Computed values

Calculations on La3Ag4Zn4 in Immm with r2SCAN meta-GGA yield an intraband plasma frequency of 3.17 eV, a √⟨v_F²⟩ of 3.27 ×10⁵ m/s, a ρλ of 17.2 ×10⁻¹⁶ Ω m², a minimum plasma energy ħω_p of 2.72 eV, a maximum Drude plasma frequency of 3.73 eV and a best-axis ρλ of 12.6 ×10⁻¹⁶ Ω m². With r2SCAN meta-GGA, we obtain for HfTi3N2 in Amm2 an intraband plasma frequency of 3.76 eV, a √⟨v_F²⟩ of 3.96 ×10⁵ m/s, a ρλ of 14.1 ×10⁻¹⁶ Ω m², a minimum plasma energy ħω_p of 2.83 eV, a maximum Drude plasma frequency of 5.05 eV and a best-axis ρλ of 7.74 ×10⁻¹⁶ Ω m². With r2SCAN meta-GGA, we obtain for MoRu6Al5 in Cmmm an intraband plasma frequency of 4.30 eV, a √⟨v_F²⟩ of 4.10 ×10⁵ m/s, a ρλ of 13.0 ×10⁻¹⁶ Ω m², a minimum plasma energy ħω_p of 3.98 eV, a maximum Drude plasma frequency of 4.49 eV and a best-axis ρλ of 12.2 ×10⁻¹⁶ Ω m². Calculations on TiMo5 in Cmmm with r2SCAN meta-GGA yield an intraband plasma frequency of 6.95 eV, a √⟨v_F²⟩ of 7.20 ×10⁵ m/s, a ρλ of 7.81 ×10⁻¹⁶ Ω m², a minimum plasma energy ħω_p of 6.78 eV, a maximum Drude plasma frequency of 7.14 eV and a best-axis ρλ of 7.69 ×10⁻¹⁶ Ω m². Calculations on Rh4Pt5Zn in P4/mmm with r2SCAN meta-GGA yield an intraband plasma frequency of 5.53 eV, a √⟨v_F²⟩ of 3.68 ×10⁵ m/s, a ρλ of 6.86 ×10⁻¹⁶ Ω m², a minimum plasma energy ħω_p of 3.81 eV, a maximum Drude plasma frequency of 6.21 eV and a best-axis ρλ of 5.24 ×10⁻¹⁶ Ω m². Calculations on SrMg2Ga4 in Immm with r2SCAN meta-GGA yield an intraband plasma frequency of 4.83 eV, a √⟨v_F²⟩ of 7.42 ×10⁵ m/s, a ρλ of 16.7 ×10⁻¹⁶ Ω m², a minimum plasma energy ħω_p of 3.89 eV, a maximum Drude plasma frequency of 5.43 eV and a best-axis ρλ of 13.2 ×10⁻¹⁶ Ω m². With r2SCAN meta-GGA, we obtain for La3Pd4Zn4 in C2/m an intraband plasma frequency of 3.81 eV, a √⟨v_F²⟩ of 4.44 ×10⁵ m/s, a ρλ of 16.0 ×10⁻¹⁶ Ω m², a minimum plasma energy ħω_p of 3.22 eV, a maximum Drude plasma frequency of 4.35 eV and a best-axis ρλ of 12.6 ×10⁻¹⁶ Ω m². With r2SCAN meta-GGA, we obtain for thiospinel CuIr2S4 an intraband plasma frequency of 2.28 eV, a √⟨v_F²⟩ of 2.52 ×10⁵ m/s and a ρλ of 24.7 ×10⁻¹⁶ Ω m². Calculations on ThPSe in P4/nmm with r2SCAN meta-GGA yield an intraband plasma frequency of 4.70 eV, a √⟨v_F²⟩ of 9.30 ×10⁵ m/s, a ρλ of 21.4 ×10⁻¹⁶ Ω m², a minimum plasma energy ħω_p of 0.92 eV, a maximum Drude plasma frequency of 5.72 eV and a best-axis ρλ of 14.6 ×10⁻¹⁶ Ω m². Calculations on La3Mn2N5 in Immm with r2SCAN meta-GGA yield an intraband plasma frequency of 0.77 eV, a √⟨v_F²⟩ of 1.50 ×10⁵ m/s, a ρλ of 129 ×10⁻¹⁶ Ω m², a minimum plasma energy ħω_p of 0.63 eV, a maximum Drude plasma frequency of 0.90 eV and a best-axis ρλ of 99.6 ×10⁻¹⁶ Ω m². With r2SCAN meta-GGA, we obtain for Lu3Be2Si4 in C2/m an intraband plasma frequency of 4.14 eV, a √⟨v_F²⟩ of 6.82 ×10⁵ m/s, a ρλ of 20.5 ×10⁻¹⁶ Ω m², a minimum plasma energy ħω_p of 3.57 eV, a maximum Drude plasma frequency of 4.44 eV and a best-axis ρλ of 18.3 ×10⁻¹⁶ Ω m². With r2SCAN meta-GGA, we obtain for YAgIn in Pnma an intraband plasma frequency of 3.70 eV, a √⟨v_F²⟩ of 5.22 ×10⁵ m/s, a ρλ of 19.5 ×10⁻¹⁶ Ω m², a minimum plasma energy ħω_p of 3.18 eV, a maximum Drude plasma frequency of 4.00 eV and a best-axis ρλ of 16.6 ×10⁻¹⁶ Ω m². With r2SCAN meta-GGA, we obtain for TaV5Ru6 in Cmmm an intraband plasma frequency of 4.32 eV, a √⟨v_F²⟩ of 3.10 ×10⁵ m/s, a ρλ of 9.70 ×10⁻¹⁶ Ω m², a minimum plasma energy ħω_p of 4.10 eV, a maximum Drude plasma frequency of 4.49 eV and a best-axis ρλ of 8.82 ×10⁻¹⁶ Ω m². With r2SCAN meta-GGA, we obtain for Zr4Al11Si in Pmmm an intraband plasma frequency of 4.24 eV, a √⟨v_F²⟩ of 6.35 ×10⁵ m/s, a ρλ of 19.2 ×10⁻¹⁶ Ω m², a minimum plasma energy ħω_p of 3.19 eV, a maximum Drude plasma frequency of 4.73 eV and a best-axis ρλ of 15.8 ×10⁻¹⁶ Ω m². Calculations on AlHf4N3 in P6_3/mmc with r2SCAN meta-GGA yield an intraband plasma frequency of 3.03 eV, a √⟨v_F²⟩ of 4.62 ×10⁵ m/s, a ρλ of 25.8 ×10⁻¹⁶ Ω m², a minimum plasma energy ħω_p of 2.90 eV, a maximum Drude plasma frequency of 3.27 eV and a best-axis ρλ of 23.3 ×10⁻¹⁶ Ω m². Calculations on Y2RhGa2 in C2/m with r2SCAN meta-GGA yield an intraband plasma frequency of 2.73 eV, a √⟨v_F²⟩ of 3.65 ×10⁵ m/s, a ρλ of 25.6 ×10⁻¹⁶ Ω m², a minimum plasma energy ħω_p of 1.65 eV, a maximum Drude plasma frequency of 3.66 eV and a best-axis ρλ of 14.8 ×10⁻¹⁶ Ω m². Calculations on Ag2CuRhO4 in P2/m with r2SCAN+U yield an intraband plasma frequency of 1.81 eV, a √⟨v_F²⟩ of 2.07 ×10⁵ m/s, a ρλ of 33.8 ×10⁻¹⁶ Ω m², a minimum plasma energy ħω_p of 1.47 eV, a maximum Drude plasma frequency of 2.24 eV and a best-axis ρλ of 21.5 ×10⁻¹⁶ Ω m². With r2SCAN+U, we obtain for Ca4Mn3SbO12 in P-1 an intraband plasma frequency of 1.95 eV, a √⟨v_F²⟩ of 4.26 ×10⁵ m/s, a ρλ of 57.9 ×10⁻¹⁶ Ω m², a minimum plasma energy ħω_p of 1.80 eV, a maximum Drude plasma frequency of 2.14 eV and a best-axis ρλ of 49.9 ×10⁻¹⁶ Ω m². Calculations on Ba3Zn2In3 in C2/m with r2SCAN meta-GGA yield an intraband plasma frequency of 3.04 eV, a √⟨v_F²⟩ of 4.71 ×10⁵ m/s, a ρλ of 27.1 ×10⁻¹⁶ Ω m², a minimum plasma energy ħω_p of 2.03 eV, a maximum Drude plasma frequency of 3.94 eV and a best-axis ρλ of 18.0 ×10⁻¹⁶ Ω m². With r2SCAN meta-GGA, we obtain for hcp Al an intraband plasma frequency of 12.71 eV, a √⟨v_F²⟩ of 16.1 ×10⁵ m/s, a ρλ of 5.01 ×10⁻¹⁶ Ω m², a minimum plasma energy ħω_p of 12.29 eV, a maximum Drude plasma frequency of 13.53 eV and a best-axis ρλ of 4.45 ×10⁻¹⁶ Ω m². In experiments on Al (Fm-3m), the plasma energy is 14.76 eV (Drude fit to measurements, epsilon infinity taken as 1) and the product of resistivity and mean free path is 7.6 10⁻¹⁶ Ω m² (single crystal, by Fuchs' model, residual resistivity against thickness). Calculations on Ca3Rh2Cu in P4/mmm with r2SCAN meta-GGA yield an intraband plasma frequency of 4.62 eV, a √⟨v_F²⟩ of 6.53 ×10⁵ m/s, a ρλ of 16.0 ×10⁻¹⁶ Ω m², a minimum plasma energy ħω_p of 3.98 eV, a maximum Drude plasma frequency of 4.91 eV and a best-axis ρλ of 14.0 ×10⁻¹⁶ Ω m². Calculations on PrCd2 in P6/mmm with r2SCAN meta-GGA yield an intraband plasma frequency of 4.78 eV, a √⟨v_F²⟩ of 5.39 ×10⁵ m/s, a ρλ of 12.2 ×10⁻¹⁶ Ω m², a minimum plasma energy ħω_p of 4.09 eV, a maximum Drude plasma frequency of 5.91 eV and a best-axis ρλ of 7.98 ×10⁻¹⁶ Ω m². With r2SCAN meta-GGA, we obtain for Mg5Cu3 in P4/mmm an intraband plasma frequency of 7.34 eV, a √⟨v_F²⟩ of 11.6 ×10⁵ m/s, a ρλ of 10.9 ×10⁻¹⁶ Ω m², a minimum plasma energy ħω_p of 6.99 eV, a maximum Drude plasma frequency of 7.51 eV and a best-axis ρλ of 10.2 ×10⁻¹⁶ Ω m². Calculations on Ti2RuAl3 in P63/mmc with r2SCAN meta-GGA yield an intraband plasma frequency of 2.70 eV, a √⟨v_F²⟩ of 2.65 ×10⁵ m/s, a ρλ of 19.9 ×10⁻¹⁶ Ω m², a minimum plasma energy ħω_p of 1.87 eV, a maximum Drude plasma frequency of 3.87 eV and a best-axis ρλ of 10.5 ×10⁻¹⁶ Ω m². Calculations on La4Ru2Ag in P1 with r2SCAN meta-GGA yield an intraband plasma frequency of 1.36 eV, a √⟨v_F²⟩ of 1.62 ×10⁵ m/s, a ρλ of 46.4 ×10⁻¹⁶ Ω m², a minimum plasma energy ħω_p of 1.29 eV, a maximum Drude plasma frequency of 1.43 eV and a best-axis ρλ of 41.6 ×10⁻¹⁶ Ω m². With r2SCAN meta-GGA, we obtain for Ba2Sr3Ca6 in Immm an intraband plasma frequency of 1.63 eV, a √⟨v_F²⟩ of 2.36 ×10⁵ m/s, a ρλ of 49.4 ×10⁻¹⁶ Ω m², a minimum plasma energy ħω_p of 1.28 eV, a maximum Drude plasma frequency of 1.91 eV and a best-axis ρλ of 41.8 ×10⁻¹⁶ Ω m². With r2SCAN+rVV10, we obtain for EuCd2As2 in P-3m1 an intraband plasma frequency of 0.63 eV, a √⟨v_F²⟩ of 3.24 ×10⁵ m/s, a ρλ of 475 ×10⁻¹⁶ Ω m², a minimum plasma energy ħω_p of 0.27 eV, a maximum Drude plasma frequency of 0.75 eV and a best-axis ρλ of 361 ×10⁻¹⁶ Ω m². With r2SCAN meta-GGA, we obtain for Y5AuSn3 in P6_3/mcm an intraband plasma frequency of 2.22 eV, a √⟨v_F²⟩ of 2.71 ×10⁵ m/s, a ρλ of 30.5 ×10⁻¹⁶ Ω m², a minimum plasma energy ħω_p of 1.67 eV, a maximum Drude plasma frequency of 3.04 eV and a best-axis ρλ of 17.2 ×10⁻¹⁶ Ω m². Calculations on Li2USe3 in C2/m with r2SCAN meta-GGA yield an intraband plasma frequency of 0.49 eV, a √⟨v_F²⟩ of 1.25 ×10⁵ m/s, a ρλ of 282 ×10⁻¹⁶ Ω m², a minimum plasma energy ħω_p of 0.20 eV, a maximum Drude plasma frequency of 0.74 eV and a best-axis ρλ of 134 ×10⁻¹⁶ Ω m². With r2SCAN meta-GGA, we obtain for SmRu2Si2 in I4/mmm an intraband plasma frequency of 4.79 eV, a √⟨v_F²⟩ of 5.93 ×10⁵ m/s, a ρλ of 13.6 ×10⁻¹⁶ Ω m², a minimum plasma energy ħω_p of 4.13 eV, a maximum Drude plasma frequency of 5.88 eV and a best-axis ρλ of 9.53 ×10⁻¹⁶ Ω m². With r2SCAN meta-GGA, we obtain for Cs3Na2HgF9 in P-3m1 an intraband plasma frequency of 0.44 eV, a √⟨v_F²⟩ of 0.47 ×10⁵ m/s, a ρλ of 133 ×10⁻¹⁶ Ω m², a minimum plasma energy ħω_p of 0.27 eV, a maximum Drude plasma frequency of 0.50 eV and a best-axis ρλ of 106 ×10⁻¹⁶ Ω m². With r2SCAN+U, we obtain for Cr2MoF8 in C2/m an intraband plasma frequency of 1.77 eV, a √⟨v_F²⟩ of 4.02 ×10⁵ m/s, a ρλ of 62.7 ×10⁻¹⁶ Ω m², a minimum plasma energy ħω_p of 0.08 eV, a maximum Drude plasma frequency of 3.07 eV and a best-axis ρλ of 21.0 ×10⁻¹⁶ Ω m².